DFT results

HSE06 hybrid DFT predicts that CCaO5Te in Pbca has a calculated VBM–CBM gap of 5.45 eV. TASK predicts that Sm2C2Te in C2/c (remark: 4f levels left out) has a calculated VBM–CBM gap of 0.00 eV. r2SCAN+rVV10 predicts that the (013) surface of TiMoB2 in Amm2 has a surface energy per unit area of 3.93 J/m2. r2SCAN meta-GGA gives BaO2·8H2O in C2/c a ρ of 2.21 g/cm3, a decomposition energy ΔE_d (compound minus competing phases) of 13 meV atom⁻¹ and a cohesive energy of 3.68 eV/atom. Experiment gives BaO2(H2O)8 (hexagonal) a density of 2.292 g/cm³ (298 K). r2SCAN meta-GGA gives Nd5Se2S2 in R-3m (remark: 4f moments left out; the magnetic order is undecided) a net magnetic moment μ of 0.00 μB per atom. r2SCAN+rVV10 predicts that PrNiIn4 in Cmcm has a modulus of rigidity (G) of 38 GPa and a Young's modulus E of 97 GPa. an estimate of Ce³⁺'s light (PBEsol ΔSCF and a learned potential's force constants, scaled to measurement) predicts that Al2Ca2O5 in Ima2 has an estimated photon energy of 5d → 4f emission from trivalent cerium of 2.73 eV. r2SCAN meta-GGA predicts that Ti3Rh2Cd3 in P4/mmm has a modulus of rigidity (G) of 50 GPa and a Young's modulus E of 130 GPa.